DFT results

* IrRh2Ni2Al5 (R3m), (11-20) surface, 8.3 Å film: DFT-PBEsol computed band gap 0.00 eV
* TaMo3ReS10 (Cm): HSE06+D3(BJ) computed band gap 0.54 eV
* Ti4C2SbP (P-6m2): DFT-HSE06 computed band gap 0.00 eV
* α-AgVO3: DFT-PBEsol computed band gap 1.68 eV
* NaIBr2 (P63/mmc, hexagonal), (11-20) surface plane, thickness t = 9.2 Å: DFT-r2SCAN computed band gap 1.66 eV
* intermetallic TaAu5 (Amm2, orthorhombic): BEEF-vdW computed band gap 0.00 eV
* tantalum molybdenum tungsten sulfide Ta2MoWS8 (Pmm2, orthorhombic): r2SCAN+D3(BJ) computed band gap 0.00 eV
* intermetallic MoRu6Al5 (Immm, orthorhombic), (001) surface plane, thickness t = 12.7 Å: HISS computed band gap 0.00 eV
* Pb4Se3Te (P4/mmm, tetragonal), (110) surface plane, thickness t = 6.2 Å: DFT-HSE06 computed band gap 1.67 eV
* Ta6CrRu (I4/mmm), (100) surface, 4.5 Å film: DFT-HSE06 computed band gap 0.00 eV
* half-Heusler ZrRuSb, (110) surface plane, thickness t = 15.5 Å: DFT-HSE06 computed band gap 0.00 eV
* BeZnGe2As4 (I-4, tetragonal), (100) surface plane, thickness t = 13.8 Å: DFT-HSE06 computed band gap 1.37 eV
* intermetallic BaGa (P63/mmc, hexagonal): LDA+SOC computed band gap 0.00 eV
* intermetallic Mg2TiAu3 (P4/mmm, tetragonal), (101) surface plane, thickness t = 12.1 Å: DFT-HSE06 computed band gap 0.00 eV
* intermetallic Sr3Pt (P6322, hexagonal): DFT-r2SCAN computed band gap 0.00 eV
* intermetallic Hf2VZn (P4/mmm, tetragonal), (110) surface plane, thickness t = 16.2 Å: DFT-HSE06 computed band gap 0.00 eV
* magnesium cadmium zinc selenide Mg2CdZn2Se5 (R3m, rhombohedral), (11-20) surface plane, thickness t = 8.2 Å: DFT-HSE06 computed band gap 2.93 eV
* zirconium gallium nitride Zr3GaN (Cmcm, orthorhombic), (110) surface plane, thickness t = 6.4 Å: DFT-PBEsol computed band gap 0.00 eV
* ytterbium copper silicide YbCu2Si2 (I4/mmm, tetragonal), (100) surface plane, thickness t = 5.9 Å: DFT-HSE06 computed band gap 0.00 eV [measured: bulk YbCu2Si2 (I4/mmm): band gap = 0 eV (a metal, no gap)]
* ZnSiO3 (Pnma), (001) surface, 9.6 Å film: HISS computed band gap 5.47 eV
* Ga2PAs (P4/mmm, tetragonal): WC computed band gap 0.00 eV [measured: GaP0.5As0.5 (alloy, F-43m): band gap = 2.05 eV]
* intermetallic MgZrSn, thin film exposing the (001) face, approximately 8 Å thick, indexed in the ordered unit cell, with Ge on the outermost Sn sites: DFT-r2SCAN computed band gap 0.00 eV
* Ag3SbS2Se2 (P1, triclinic): sX-LDA computed band gap 0.71 eV
* Y4SnTe4 (C2/m): SCAN+rVV10 computed band gap 0.00 eV